Simulation summary

| Compound | Symmetry | System | Functional | Remark | Result | measured |
|---|---|---|---|---|---|---|
| Nb4 Pt1 Ta5 | - | (110) film, roughly 9 Å in thickness, a {110} face of the cubic parent, outermost niobium substituted with hafnium | HSE06 hybrid DFT | - | calculated band gap 0.00 eV | - |
| monoclinic Al3 Cu7(100) surface | C2/m | 12.8 Å thick film | DFT-LDA | - | calculated band gap 0.00 eV | - |
| Rb2TlBr3 | Immm | (100) surface, 9.5 Å film | HSE12 | - | calculated smallest direct gap 4.761 eV | - |
| hexagonal Au1 Ga1(11-20) surface | P6₃/mmc | 5.8 Å thick film | r2SCAN meta-GGA | - | density of states within about 0.2 eV of the Fermi level 0.444 states/eV per atom | - |
| TiBr2Cl | Ama2 | - | rVV10 | - | formation energy -1.62 eV per atom | - |
| RhPd3Au5 | Imm2 | - | r2SCAN meta-GGA | - | volume 16.2 Å³ per atom | - |
| orthorhombic C1 Mg1 N2 | Pnma | O_N center (site 2 of 2), site fraction 1/16 | HSE06 hybrid DFT | - | calculated widest gap near the Fermi level 2.744 eV; calculated gap between filled and empty levels 2.744 eV; net spin moment of the cell 1 μB; largest spin moment on one atom 0.207 μB | - |
| α-CuInSe₂ | - | W_In center, site fraction 1/10 | r2SCAN meta-GGA | - | substitution energy 3.26 eV | - |
| half-Heusler ThRhSb(110) surface | - | 11.7 Å thick film | HSE06 hybrid DFT | - | electron affinity 3.16 eV | - |
| trigonal Cu1 Ir4 Ru1 W2(11-20) surface | P3m1 | 5.5 Å thick film | DFT (PBEsol) | - | work function 4.75 eV | - |
| NbS₃-I | P-1 | - | MN15-L | - | calculated band gap 0.65 eV | band gap 1.0 eV (photoconduction edge) |
| hexagonal Ag3 In3 Zn1(0001) surface | P6₃/mmc | 8.9 Å thick film | DFT (PBEsol) | - | surface energy 0.81 J/m² | - |
| monoclinic Hf1 Ta5 W6 | C2/m | V_W⁰ center (14-fold site), simulation box of 24 atoms | DFT (PBEsol) | - | density of states within about 0.4 eV of the Fermi level 0.951 states/eV per atom | - |
| InB2P2As | P3m1 | (11-20) surface, 3.5 Å film | r²SCAN+SOC | - | calculated band gap 1.57 eV | - |
| tetragonal Cs1 La2 Na3 O12 Ru2 | P-4m2 | - | r2SCAN meta-GGA | - | volume 15.2 Å³ per atom | - |
| Heusler ErPd₂In | - | In_Pd⁰ center, relative to the pure elements, supercell of 32 atoms | PET-OMat-S (machine-learned potential) | - | formation energy 1.52 eV | - |
| tetragonal Ag4 Se5 Sn1 | I4/m | Se_Ag⁰ center, relative to the pure elements, supercell of 40 atoms | optPBE-vdW | doubtful: it includes the strain energy of another functional's geometry | formation energy 0.52 eV | - |
| hexagonal Ga1 Rh1 Zn2(0001) surface | P6₃/mmc | 11.9 Å thick film | r²SCAN+D3(BJ) | doubtful | work function 4.23 eV | - |
| monoclinic Pb7 Se5 Te2 | C2/m | V_Te⁰ center, simulation box of 42 atoms | HISS | - | calculated widest gap near the Fermi level 0.547 eV; calculated gap between filled and empty levels 0.206 eV | - |
| HgSn3SbAs | P21/m | - | DFT (PBEsol) | - | formation energy -0.02 eV per atom | - |
| rhombohedral Br6 Mn1 Sn1 Tl2 | R-3 | - | r2SCAN meta-GGA | doubtful | electron effective mass 0.69 electron masses | - |
| hexagonal Sn1 Ti2 | P6₃/mmc | Pd_Sn center, site fraction 1/12 | HSE06 hybrid DFT | - | density of states within about 0.4 eV of the Fermi level 0.569 states/eV per atom | - |
| rhombohedral Ni1 Se1 | R-3m | sheet, 3-layer | HSE06+D3(BJ) | - | work function 5.02 eV | - |
| tetragonal In1 Rh2 Zr2 | P4/mbm | - | r²SCAN+D3(BJ)-ATM+SOC | - | formation energy -0.79 eV per atom | - |